Computed values

| formula | space group | case | experiment | theory | remark | result |
|---|---|---|---|---|---|---|
| HfZrN$_{2}$Cl$_{2}$ | - | 2D slab | - | PBEsol | - | unit cell dimension a 3.570 Å; vertical height h between the lowest and highest atoms 6.169 Å |
| rhombohedral PdGa$_{2}$Al$_{2}$Ge | R3m | - | - | PBEsol | - | unit cell dimension a 4.289 Å; lattice parameter c 20.58 Å; ρ 5.658 g cm⁻³; mean nearest-neighbour (NN) spacing 2.529 Å; smallest interatomic separation 2.445 Å |
| monoclinic NiPtAs$_{4}$ | P2$_{1}$/c | Sn-for-As substitution (next to 1 As, 2 Ni and 1 Pt), 1-in-16 replacement | - | PBEsol | - | unit cell dimension a 5.868 Å; b 5.889 Å; lattice parameter c 5.896 Å; average bond length at the dopant site (4 nearest neighbors) 2.564 Å; change in average atomic volume 1.630 % |
| InAlN2 | R3m | - | - | PBE | - | unit cell dimension a 3.331 Å; lattice parameter c 16.57 Å; ρ 5.314 g cm⁻³; mean nearest-neighbour (NN) spacing 1.967 Å; smallest interatomic separation 1.874 Å |
| rhombohedral Sc$_{3}$BIn | R$\bar{3}$m | - | - | r2SCAN | - | unit cell dimension a 6.631 Å; lattice parameter c 8.111 Å; ρ 4.201 g cm⁻³; mean nearest-neighbour (NN) spacing 2.537 Å; In–neighbour distance averaged over the 12 closest atoms 3.314 Å |
| tetragonal CuSnO$_{2}$ | P4mm | - | - | PBE+D3(BJ) | - | unit cell dimension a 3.836 Å; ρ 5.722 g cm⁻³; mean nearest-neighbour (NN) spacing 2.028 Å |
| monoclinic ScGaO$_{3}$ | Cm | Hg-for-Sc substitution (6-fold site), 1-in-6 replacement | - | r2SCAN | - | unit cell dimension a 11.92 Å; b 3.120 Å; lattice parameter c 6.506 Å; average bond length at the dopant site (6 nearest neighbors) 2.319 Å; change in average atomic volume 2.654 % |
| trigonal Hf$_{4}$Al$_{2}$CN | P$\bar{3}$m1 | - | - | PBE | - | unit cell dimension a 3.238 Å; lattice parameter c 14.30 Å |
| cubic Mg$_{3}$P$_{2}$ | Pn$\bar{3}$m | - | a = 5.92 Å (diffraction); Mg3P2 (anti-Mn2O3 type, Ia-3): density = 2.06 g/cm³ (298 K) | PBEsol | - | unit cell dimension a 5.982 Å; ρ 2.092 g cm⁻³; mean nearest-neighbour (NN) spacing 2.590 Å; P–neighbour distance averaged over the 6 closest atoms 2.590 Å |
| MoP | P-6m2 | - | a = 3.23, c = 3.207 Å (WC type, hexagonal), density = 7.34 g/cm³ | PBEsol | - | unit cell dimension a 3.205 Å; lattice parameter c 3.172 Å; ρ 7.470 g cm⁻³; mean nearest-neighbour (NN) spacing 2.437 Å; smallest interatomic separation 2.437 Å |
| monoclinic IrCoSi$_{2}$ | P2$_{1}$ | - | - | PBEsol | - | unit cell dimension a 4.562 Å; b 4.594 Å; lattice parameter c 4.579 Å; ρ 10.63 g cm⁻³; mean nearest-neighbour (NN) spacing 2.356 Å; cell angle beta (conventional cell) 90.06 degrees |
| Si-XII | - | substitutional As dopant (site 2 of 2), dopant: As, 3.12% | - | PBEsol | - | unit cell dimension a 9.413 Å; lattice parameter c 5.606 Å; average bond length at the dopant site (4 nearest neighbors) 2.451 Å; change in average atomic volume 0.630 % |
| BiSbI6 | R3 | - | - | PBE+D3(BJ) | - | unit cell dimension a 7.460 Å; lattice parameter c 20.56 Å; ρ 5.492 g cm⁻³; mean nearest-neighbour (NN) spacing 3.041 Å; average interlayer spacing 6.853 Å |
| TaWSSe3 | P3m1 | Bi substituting for Ta, 1 in 4 | - | PBE+D3(BJ) | - | unit cell dimension a 3.388 Å; lattice parameter c 12.56 Å; average bond length at the dopant site (6 nearest neighbors) 2.739 Å; change in average atomic volume 4.394 % |
| monoclinic Ga$_{7}$As$_{3}$Sb$_{4}$ | Cm | Ge-for-Ga substitution (site 7 of 7), dopant: Ge, 14.3% | - | r2SCAN | doubtful: the k-mesh, or the interpolation on it, may be too coarse | unit cell dimension a 18.09 Å; b 4.338 Å; lattice parameter c 10.19 Å; average bond length at the dopant site (4 nearest neighbors) 2.556 Å; change in average atomic volume 1.827 % |
| monoclinic In$_{2}$Ga$_{3}$AlN$_{6}$ | Cm | Sn-for-In substitution (site 2 of 2), 1-in-6 replacement | - | PBEsol | - | unit cell dimension a 12.16 Å; b 3.277 Å; lattice parameter c 7.820 Å; average bond length at the dopant site (4 nearest neighbors) 2.085 Å; change in average atomic volume 0.621 % |